DFT results

compound & space group & case & method & remark & result & measured \\
\hline
MoWTa₂C₄ & Pmm2, orthorhombic & - & PBEsol & - & electronic density of states near the Fermi level (within about 0.2 eV) 0.536 states/eV per atom; G_VRH 197.6 GPa; isotropic Young's modulus in the Voigt–Reuss–Hill (VRH) scheme 498.0 GPa; Poisson's ratio (Voigt–Reuss–Hill average) 0.260; longitudinal wave velocity of the polycrystalline aggregate 6.764 km/s; aggregate shear-wave velocity VS 3.852 km/s & - \\
La₃CdO & Pm-3m, cubic & +2% uniaxial strain along [110] & OFR2 & - & average volume per atom 25.7 Å³/atom & - \\
germanium carbide & R-3m, rhombohedral & +3% biaxial strain in the (10-10) plane & OFR2 & - & average volume per atom 13.0 Å³/atom & - \\
Ni₂ZrSi₂ & I4/mmm, tetragonal & -0.75% biaxial strain in the (110) plane & optB86b-vdW & - & average volume per atom 13.5 Å³/atom & unstrained Ni2ZrSi2 (I4/mmm): volume = 13.61 Å³/atom (diffraction) \\
orthorhombic copper germanium selenide & - & - & HSE12s & doubtful & computed lowest direct bandgap 0.315 eV & band gap = 0.8 eV (thermal gap) \\
WPt3Zn2 & P4/mmm & - & HSE06 & - & E_form -0.55 eV per atom & - \\
Tl₂H₂TeSe & P-1, triclinic & - & rVV10 & doubtful: it relaxed to a cell whose proportions differ from the given one's by over 8% & E_form -0.02 eV per atom & - \\
Co₃SnGe₂ & P6/mmm, hexagonal & - & HSE06 & - & electronic density of states near the Fermi level (within about 0.2 eV) 0.242 states/eV per atom & - \\
PbNaSeI & R3m, rhombohedral & - & rMS-RPBEl & - & average volume per atom 33.4 Å³/atom & - \\
Cu₃YLa₂O₆ & C2/m, monoclinic & - & r²SCAN & - & E_mix (ref. YCuO₂ and LaCuO₂, both R-3m) 8.125 meV atom⁻¹ & - \\
BeHF & I2₁2₁2₁, orthorhombic & -3% biaxial strain in the (100) plane & r²SCAN & - & strain energy per atom 4.236 meV atom⁻¹; average in-plane stress (σxx + σyy)/2 (tensile > 0) -2.273 GPa & - \\
AlCu₂ & Cmc2₁, orthorhombic & - & r2SCAN-L & - & electronic density of states near the Fermi level (within about 0.2 eV) 0.303 states/eV per atom & - \\
RhAcH₆ & R-3m, rhombohedral & - & r2SCAN+D3(BJ)-ATM+SOC & - & direction-averaged hole mass mh (harmonic mean) 0.498 m_e & - \\
CuPtBa₂N & P4/mmm, tetragonal & - & MACE-MPA-0 (machine-learned potential) & - & average volume per atom 26.0 Å³/atom & - \\
AgPbSeF & P4/nmm & -0.5% biaxial strain in the (001) plane & r2SCAN+rVV10+SOC & - & average volume per atom 19.8 Å³/atom & - \\
ZnO & F-43m & -2.4% uniaxial strain along [001] & LDA & - & computed band-gap energy 0.65 eV & unstrained ZnO (zinc blende, F-43m): band gap = 3.27 eV \\
wurtzite GaN & P63mc & - & N12-SX & - & computed band-gap energy 3.45 eV & band gap = 3.3 eV (0 K, direct) \\
Sr2SnPbSi & Pm & -2.4% biaxial strain in the (010) plane & r²SCAN & - & electronic density of states near the Fermi level (within about 0.2 eV) 0.304 states/eV per atom; strain energy per atom 10.70 meV atom⁻¹; average in-plane stress (σxx + σyy)/2 (tensile > 0) -2.379 GPa & - \\
Heusler SnRu₂Zr & - & - & PBEsol & - & electronic density of states near the Fermi level (within about 0.2 eV) 0.111 states/eV per atom; G_VRH 110.3 GPa; isotropic Young's modulus in the Voigt–Reuss–Hill (VRH) scheme 282.3 GPa; elastic modulus C11 360.2 GPa; elastic modulus C12 140.3 GPa; elastic modulus C44 110.5 GPa & - \\
Cd₄ZnS₂Se₃ & Imm2, orthorhombic & - & LDA & - & average volume per atom 25.0 Å³/atom & - \\
Cu₃Ag₂ & R-3m, rhombohedral & - & r²SCAN & - & phonon-limited basal-plane resistivity at 300 K 3.855 micro-ohm cm; phonon-limited resistivity along the c axis at 300 K 5.513 micro-ohm cm; electron-phonon coupling strength λ 0.181; conduction-electron mean free path at 300 K 25.56 nm & - \\
Al₄Mg & I4/m, tetragonal & - & PBEsol & - & ρλ product along [001] 6.108 10⁻¹⁶ Ω m² & - \\
ordered WS₀.₇₅Se₁.₂₅ & P3m1, trigonal & -2.4% biaxial strain in the (0001) plane & GFN1-xTB (tight binding) & doubtful: it relaxed to a cell whose proportions differ from the given one's by over 8% & average volume per atom 17.3 Å³/atom & - \\
Au₂Ta & P6/mmm, hexagonal & - & PBEsol+SOC & - & E_form -0.14 eV per atom & - \\